When ordered Rb$_{0.5}$Li$_{0.5}$TaO$_3$ (R3m) is calculated with DFT-PBE, the cell volume per atom is 13.0 Å³/atom.
We ran rev-vdW-DF2 on PbCr$_2$SiO$_6$ (P4mm) and found that its ρ is 5.835 g/cm^3, its ⟨d$_{NN}$⟩ is 1.899 Å, its a-axis lattice constant is 3.676 Å, its c lattice constant is 9.166 Å and its mean bond length between the Si site and its 4 nearest neighbours is 2.103 Å.
We ran DFT (r2SCAN) on diiodine pentoxide (P2$_1$/c) and found that its cell volume per atom is 15.7 Å³/atom.
When Zn$_2$GaSc$_3$O$_8$ (R-3m) is calculated with DFT-PBEsol, the θ$_D$ from elastic constants is 576.2 K.
We ran DFT-PBEsol on ordered Hf$_{0.8}$Zr$_{0.2}$N (I4/mmm) and found that its density of states N(E) averaged over approximately E$_F$ ± 0.2 eV is 0.305 states/eV per atom.
When ordered CoS$_{0.5}$Se$_{0.5}$ (P3m1) is calculated with rev-vdW-DF2, the enthalpy of formation is -0.25 eV per atom.
When ordered Hf$_{0.125}$Ti$_{0.875}$Si (Pmmm) is calculated with DFT-PBE, the density of states N(E) averaged over approximately E$_F$ ± 0.4 eV is 0.586 states/eV per atom.
When rock-salt titanium nitride is calculated with revPBE, the bulk modulus K is 267 GPa. Measurements on it find a bulk modulus of 288 GPa (rock salt (B1)).
We ran PW91 on MoVN$_2$ (P4/mmm) (at a pressure of 20 GPa) and found that its mean magnitude of the group velocity on the Fermi surface is 4.638 10⁵ m/s.
We ran DFT (r2SCAN) on Ta2WMo3 (Amm2) (+4.5% shear strain between [001] and [100]) and found that its ⟨d$_{NN}$⟩ is 2.666 Å, its min. Ta–1NN distance is 2.717 Å and its longest Ta bond length in the first coordination shell is 2.847 Å.
We ran PW91 on Ga2AlN3 (P3m1) and found that its directional harmonic mean hole mass ⟨1/m$_h$*⟩⁻¹ is 0.610 m₀.
When GaAlO$_3$ (Cm) is calculated with DFT-PBEsol, the calculated band gap is 3.18 eV. Experiment gives GaAlO3 (alloy, R-3c) a band gap of 6.45 eV (film, XPS energy-loss onset).
We ran DFT (r2SCAN) on STO (P4mm) and found that its average high-frequency dielectric constant is 5.526 and its long-wavelength index of refraction (isotropic average) is 2.351. As measured, SrTiO3 (cubic perovskite, Pm-3m) has an electronic permittivity of 5.1 (single crystal, ellipsometry). As measured, SrTiO3 (cubic, Pm-3m) has a refractive index of 2.409 (at 589 nm, synthetic).
When ordered SrZr$_{0.5}$Ti$_{0.5}$O$_3$ (P4/mmm) is calculated with AM05, the cell volume per atom is 13.1 Å³/atom.
We ran DFT-PBEsol on PbSiS4 (I-4) and found that its cell volume per atom is 25.4 Å³/atom.
We ran DFT (LDA) on In3Ga3N4As2 (P3m1) and found that its calculated band gap is 0.00 eV.
We ran r2SCAN+rVV10 on CaZnGeSb$_2$ (P-6m2) and found that its ρ is 4.919 g/cm^3, its ⟨d$_{NN}$⟩ is 2.782 Å, its a-axis lattice constant is 4.311 Å, its c lattice constant is 17.68 Å and its mean bond length between the Sb site and its 3 nearest neighbours is 2.690 Å.
We ran DFT (r2SCAN) on PbCoTaO$_5$ (C2/c) and found that its max. atomic spin moment m$_s$ is 2.950 Bohr magnetons.
When Ta$_3$MnS$_6$ (P6$_3$/mcm) is calculated with r2SCAN+rVV10 (remark: doubtful: it includes the strain energy of another functional's geometry), the enthalpy of formation is -1.18 eV per atom.
When Ba$_3$HfTi$_2$O$_9$ (P4/mmm) (+2% strain along [001], no Poisson relaxation) is calculated with DFT-PBE, the electron effective mass is 0.68 m₀.
We ran PET-OMat-S (machine-learned potential) on Cu$_3$TaAs$_2$I$_2$ (Cm) and found that its arithmetic mean of the Voigt and Reuss shear moduli is 12.84 GPa, its aggregate Young's modulus Y (VRH) is 32.71 GPa, its largest normal-mode wavenumber at the simulation cell's Brillouin-zone center is 284.4 cm^-1, its energy relative to the ordered Cmm2 structure is 53.03 meV atom⁻¹, its VRH Poisson's ratio is 0.274 and its aggregate compressional wave velocity V$_P$ is 2.550 km/s.
When rock-salt ZnO (Fm-3m) (-2% biaxial strain in the (111) plane) is calculated with rigid-ion Morse (force field), the ΔE vs. the undeformed cell is 9.491 meV atom⁻¹ and the average in-plane stress (σ$_{xx}$ + σ$_{yy}$)/2 (tensile > 0) is -8.693 GPa.
We ran DFT-PBEsol on Fe$_2$Pd (P-3m1) and found that its ρ is 9.484 g/cm^3, its ⟨d$_{NN}$⟩ is 2.583 Å, its a-axis lattice constant is 2.629 Å, its c lattice constant is 6.379 Å and its mean bond length between the Pd site and its 12 nearest neighbours is 2.634 Å.
When rock-salt ScAs (Fm-3m) (+2% biaxial strain in the (001) plane) is calculated with DFT-PBE, the lowest zone-center optical phonon frequency (negative if imaginary) is 204.8 cm^-1.
We ran Stillinger-Weber (force field) on ordered Cd$_{0.75}$Hg$_{0.25}$Se$_{0.5}$Te$_{0.5}$ (Pmm2) and found that its cell volume per atom is 30.8 Å³/atom.
When h-BN (P63/mmc) (-0.8% uniaxial strain along [1-100]) is calculated with DFT (r2SCAN), the electron effective mass is 0.55 m₀.
We ran GW (G₀W₀@PBE) on scandium aluminate (R-3) and found that its calculated band gap is 7.17 eV.
When Al$_3$P$_2$As (Imm2) is calculated with GFN1-xTB (tight binding) (remark: without LO-TO splitting), the highest-frequency Γ mode without LO–TO splitting is 402 cm^-1.
We ran DFT-PBEsol on PbSi$_5$N$_8$ (R-3m) (remark: doubtful: it includes the strain energy of another functional's geometry) and found that its enthalpy of formation is -0.56 eV per atom.
When SnSi$_3$CGe$_3$ (Amm2) (+2% strain applied along the [010] axis) is calculated with PW91+SOC, the density of states N(E) averaged over approximately E$_F$ ± 0.2 eV is 0.245 states/eV per atom.
When a 2D sheet of gallium selenide is calculated with DFT-PBEsol, the lowest zone-center optical phonon frequency (negative if imaginary) is 49.30 cm^-1.
When Ga4TeSe2S (P3m1) is calculated with PBE+D3(BJ) (remark: without LO-TO splitting), the highest-frequency Γ mode without LO–TO splitting is 310 cm^-1.